First-principles data

Crystal; Symmetry; System; Functional; Remark; Result; experiment
trigonal B₃S₄Br; P3₁21, #152; Be-for-B substitution; the study of a defect (r²SCAN+rVV10, against HSE06's band edges); -; dopant E_form (mid-gap Fermi level) 1.57 eV; -
monoclinic ThGaBaN₃; C2/c, #15; -; r²SCAN+rVV10; -; E_form -1.2 eV atom⁻¹; -
trigonal CdBi₈Sr₃O₂₄; P3̄1m, #162; (0001) face; r²SCAN+rVV10; -; "depth of the valence band maximum below the vacuum level in semilocal DFT 8.16 eV; E_vac − E_CBM (semilocal DFT) 6.86 eV"; -
KBaWN3; Cmce; -; DFT-HSE06; -; calculated band-gap energy 3.0 eV; -
hexagonal NbAlN₂; P6₃/mmc, #194; -; DFT-r2SCAN; -; average volume per atom 9 A^3/atom; -
orthorhombic Ga₃Co₄Ta; Pmmn, #59; -; DFT-r2SCAN; -; E_form -0.2 eV atom⁻¹; -
rhombohedral Ni₄MgO₈; R3̄m, #166; (0001) face; HSE06, as a correction to r²SCAN+U+rVV10; "about 1.9 eV more on a face of like energy; a learned potential puts a cut that couldn't be used 0.11 J/m² lower"; "HSE06 ionisation potential (IP) 5.25 eV; EA (HSE06) 3.33 eV"; -
hexagonal GaCd₂Cu₃; P6₃/mmc, #194; -; DFT-r2SCAN; -; E_form -0.1 eV atom⁻¹; -
SrCa2ONF; Pnma; -; DFT-HSE06; -; "calculated minimum direct energy gap 3.34 eV; calculated E_g (with SOC) 3.34 eV; density 3.77 g/cm3; energy above the convex hull of competing phases 43 meV atom⁻¹"; -
tetragonal CuIr₂P₂Br; I4/mmm, #139; -; DFT-r2SCAN; -; average volume per atom 18 A^3/atom; -
triclinic BiCeBa₂O₆; P1̄, #2; (011̄) face, on: anion; DFT-r2SCAN; -; adsorption energy of atomic hydrogen on a surface anion -1.24 eV; -
orthorhombic AlMgRbS₃; C222₁, #20; -; r²SCAN+rVV10; -; "density 2.45 g/cm3; energy above the convex hull of competing phases 174 meV atom⁻¹; E_coh per atom 4.02 eV atom⁻¹"; -
M-erbium tantalate; -; -; DFT-r2SCAN; -; average volume per atom 12 A^3/atom; ErTaO4 (P2/c): volume = 12.17 Å³/atom (diffraction)
ZrNbGa4; C2/m; (001) surface, sites: 2; RPA, on RPBE's structures; -; adsorption energy of CO in the random phase approximation -1.22 eV; -
ScTiN; R-3m; -; DFT-r2SCAN; -; "density 4.19 g/cm3; E_coh per atom 5.86 eV atom⁻¹; electronic DOS g(E_F) 0.47 per eV per atom"; -
TaFeAl; Cmcm; -; DFT-r2SCAN; -; "rigidity modulus 122 GPa; elastic modulus 296 GPa"; -
triclinic TaTlF₈; P1̄, #2; -; r²SCAN+rVV10; -; calculated band-gap energy 3.2 eV; -
trigonal Al₆Be₈Mg₃Ge₂N₁₆; P3̄m1, #164; -; a search for surface states (r²SCAN); -; calculated surface band gap 3.11 eV; -
hexagonal Si₉N₁₁; P6/m, #175; -; DFT-HSE06; -; calculated band-gap energy 3.5 eV; -
monoclinic BeMn₁₆Ca₇As₁₆; Cm, #8; -; DFT-r2SCAN; -; average volume per atom 21 A^3/atom; -
orthorhombic Os₂Sn₃Ti₃O₁₆; Pmm2, #25; -; r²SCAN+rVV10; -; net spin moment 0.0 μ_B/atom; -
hexagonal Pt₂Fe₃La; P6/mmm, #191; -; DFT-r2SCAN; -; "rigidity modulus 49 GPa; elastic modulus 130 GPa"; -
trigonal Al₂Ni₆O₉; P3̄1m, #162; -; r²SCAN+U; -; bulk modulus B_0 195 GPa; -
rhombohedral Au₁₅Ag₃Ba₃Cs₂; R3m, #160; -; r²SCAN+rVV10; -; "density 11.62 g/cm3; energy above the convex hull of competing phases 78 meV atom⁻¹; E_coh per atom 3.59 eV atom⁻¹; electronic DOS g(E_F) 0.29 per eV per atom"; -
Ta35MoN18; Cm; -; DFT-r2SCAN; -; net spin moment 0.0 μ_B/atom; -
ScInTiO5; Pnma; -; DFT-HSE06; -; E_form -2.8 eV atom⁻¹; -
ThRh2As; Pnma; -; DFT-r2SCAN; -; net spin moment 0.0 μ_B/atom; -
cubic ZrSc₃N; Pm3̄m, #221; -; DFT-r2SCAN; -; bulk modulus B_0 96 GPa; -
cubic AlBa₂NaO₄; P2₁3, #198; -; DFT-HSE06; -; calculated minimum direct energy gap 4.72 eV; -
tetragonal AlAu₂Co₂Ti₂; I4/mmm, #139; -; DFT-r2SCAN; -; bulk modulus B_0 150 GPa; -
Ga2Al2GeSb2Te; C2; (31-1) surface; r²SCAN+rVV10; may be polar; specific surface energy 0.8 J m-2; -
tetragonal Cd₂Ni; I4/mcm, #140; -; DFT-PBEsol; -; bulk modulus B_0 70 GPa; -